rSCAN gives MgO (space group Fm-3m) (+2.25% uniaxial strain along [111]) a computed E_g (direct) of 5.453 eV. In experiments on unstrained MgO (Fm-3m), the band gap is 7.8 eV (direct).
LDA predicts that fluorite-type SnO2 (space group Fm-3m) has an atomic volume of 11 Å³ per atom. Measurements on SnO2 (P42/mnm) find a volume of 11.91 Å³/atom (diffraction).
r2SCAN+SOC predicts that Zr5Ru3 (space group P4/mmm) ([110] axis strained uniaxially by -0.75%) has an atomic volume of 19 Å³ per atom.
LDA predicts that ZrTiSi2 (space group Amm2) has a mean density of states in a window of roughly ±0.2 eV centred on E_F of 0.342 states/eV per atom and an average electron speed at the Fermi level of 3.701 10⁵ m/s.
HISS predicts that Ge5C3 (space group P-4m2) has a computed bandgap of 0.0 eV.
r2SCAN+D3(BJ)-ATM predicts that FrNa3I4 (space group Cmmm) has a m_e* of 0.32 mₑ.
HSE predicts that fluorite-type NiSi2 ((111) biaxial strain, ε = +3.6%) has a lowest optical-branch frequency at the BZ center (negative for an imaginary mode) of 260.3 cm^-1.
GGA-PBEsol predicts that SrHgC2O6 (space group R-3) (remark: without LO-TO splitting) has a highest optical phonon frequency at Γ of 1371 cm^-1.
rVV10 gives ReTiMoS6 (space group P3m1) a stiffness matrix element C33 of 59.01 GPa, a stiffness matrix element C44 of 15.59 GPa, a highest spin moment of any atom of 0.279 Bohr magnetons and a VRH Poisson's ratio of 0.292.
GGA-PBEsol predicts that Ge3SiO8 (space group Cmmm) (remark: without LO-TO splitting) has a highest optical phonon frequency at Γ of 845 cm^-1.
GGA-PBEsol predicts that VMnGa (space group I4mm) ([001] axis strained uniaxially by +1.5%) has an atomic volume of 12 Å³ per atom.
GGA-PBEsol predicts that Sr2ThLi2Se5 (space group C2/m) (remark: without LO-TO splitting) has a highest optical phonon frequency at Γ of 379 cm^-1.